Simulation summary

TaIr$_{4}$Ge (tantalum iridium germanide) [#11] was studied in DFT (r2SCAN), where its calculated band gap equals 0.00 eV.
Within DFT (r2SCAN), CuTaO$_{3}$ (copper tantalum oxide) [#62] is found to have a calculated band gap of 0.96 eV. As measured, CuTaO3 (R-3c) has a band gap of 2.23 eV (powder, diffuse reflectance).
Within HSE06+D3, Bi$_{2}$S$_{3}$ (bismuth sulfide) [#166] is found to have a calculated band gap of 1.40 eV. Experimentally, Bi2S3 (Pnma) has a band gap of 1.3 eV (direct).
Within hybrid DFT (HSE06), Si(CN$_{2}$)$_{2}$ [#118] is found to have a calculated band gap of 5.53 eV.
Within hybrid DFT (HSE06), CuZnAsO$_{4}$ [#146] is found to have a calculated band gap of 1.59 eV.
Within hybrid DFT (HSE06), wolframite-type GaTaO4 [P2/c] is found to have a calculated band gap of 5.17 eV. Experiment gives it a band gap of 4.61 eV (powder, diffuse reflectance).
Bi$_{4}$AlGe$_{4}$O$_{14}$(AsO$_{4}$) [#2] was studied in hybrid DFT (HSE06), where its calculated band gap equals 2.86 eV.
LuAlO$_{3}$ perovskite was studied in PBE0, where its calculated band gap equals 8.48 eV.
Within hybrid DFT (HSE06), ZnSi$_{7}$P$_{2}$ [#119] is found to have a calculated band gap of 0.85 eV.
Within hybrid DFT (HSE06), Be$_{8}$Se$_{3}$S$_{5}$ [#156] is found to have a calculated band gap of 3.81 eV.
TlSmMo2O8 [P4/nnc] was studied in hybrid DFT (HSE06) (remark: 4f levels left out), where its calculated band gap equals 4.56 eV.
AgRh$_{3}$V$_{2}$O$_{10}$ (silver rhodium vanadium oxide) [#166] was studied in hybrid DFT (HSE06), where its calculated band gap equals 1.90 eV.
Within hybrid DFT (HSE06), Bi$_{2}$MgO$_{4}$ (bismuth magnesium oxide) [#135] is found to have a calculated band gap of 3.31 eV.
Within r2SCAN+U, LiNd$_{3}$CuSn(SO$_{4}$)$_{4}$(TeO$_{3}$)$_{4}$ [#1] (remark: 4f levels left out) is found to have a calculated band gap of 2.63 eV.
Na$_{3}$PO$_{4}$ [#198] was studied in hybrid DFT (HSE06), where its calculated band gap equals 5.60 eV.
Al2Si2O7 [P-1] was studied in hybrid DFT (HSE06), where its calculated band gap equals 7.70 eV.
the Lu-Ni-Ag compound LuNi$_{4}$Ag [#216] was studied in DFT (r2SCAN), where its calculated band gap equals 0.00 eV.
Within DFT (r2SCAN), LaYCoAlO$_{6}$ [#4] is found to have a calculated band gap of 1.92 eV.
Zn$_{13}$InAsS$_{13}$ [#146] was studied in r2SCANh, where its calculated band gap equals 2.56 eV.
PtCOI$_{2}$ [#15] was studied in r2SCAN+rVV10, where its calculated band gap equals 1.80 eV.
CuAlSi$_{2}$As$_{4}$ [#82] was studied in DD-RSH-CAM with spin-orbit coupling, where its calculated band gap equals 1.36 eV.
Within r2SCAN+U, Y$_{6}$TiV$_{5}$O$_{24}$ (yttrium titanium vanadium oxide) [#119] is found to have a calculated band gap of 0.14 eV.
CsDyIr4Ge4 [P4/mmm] was studied in DFT (r2SCAN) (remark: 4f levels left out), where its calculated band gap equals 0.00 eV.
BaPr$_{2}$Sc$_{2}$O$_{7}$ (barium praseodymium scandium oxide) [#136] was studied in hybrid DFT (HSE06) (remark: 4f levels left out), where its calculated band gap equals 5.20 eV.
Within DFT (LDA), Mo$_{8}$Si$_{15}$As [#99] is found to have a calculated band gap of 0.00 eV.
Within hybrid DFT (HSE06), RuP (ruthenium phosphide) [#198] is found to have a calculated band gap of 0.00 eV.
γ-Ni$_{2}$SiO$_{4}$ was studied in r2SCAN+U, where its calculated band gap equals 3.68 eV.
the Fe-Pt compound Fe$_{3}$Pt [#194] was studied in DFT (r2SCAN), where its calculated band gap equals 0.00 eV.
Cs$_{2}$GeTe$_{2}$S [#12] was studied in hybrid DFT (HSE06), where its calculated band gap equals 2.36 eV.
Within r2SCAN+rVV10, MgSiB$_{3}$ [#164] is found to have a calculated band gap of 1.59 eV.
TlGaCl6 [P-1] was studied in hybrid DFT (HSE06), where its calculated band gap equals 1.63 eV.
Within r2SCANh, Ca$_{24}$HgSn$_{3}$O$_{32}$ (calcium mercury tin oxide) [#221] is found to have a calculated band gap of 2.00 eV.